Crystal	Space group	System	experiment	Method	Remark	Volume [Å³/atom]
Ni2AuCuSn4	P-3m1	-	-	PET-OMat-S (machine-learned potential)	-	19.2
SnGeBi4Te8	C2/m	-	-	r2SCAN+rVV10	-	33.4
RhAu4	Immm	-	-	PBEsol	-	16.3
CdGeTeO6	P-31c	-	-	r2SCAN	-	12.0
InGaB2As4	P1	-	-	MACE-MPA-0 (machine-learned potential)	-	19.8
Cd5OS4	I-4m2	-	-	r2SCAN	-	23.3
IrPtNi2Al4	R-3m	-	-	HISS+SOC	-	12.8
KBa2BiO5	Immm	(010) biaxial strain, ε = -1%	-	LAK	-	19.1
Ta3HfO8	I4/mmm	-	-	SevenNet-l3i5 (machine-learned potential)	doubtful: the cell's symmetry or starting geometry may have kept it from a lower structure	10.6
Ta3Zr2CN4	P3m1	-	-	PET-OMat-S (machine-learned potential)	-	11.6
YWN3	C2/c	P = 5 GPa	-	HSE06	-	14.0
GeS2	I-42d	(100) biaxial strain, ε = +1%	unstrained GeS2 (I-42d): volume 22.88 Å³/atom (diffraction)	r2SCAN	-	24.6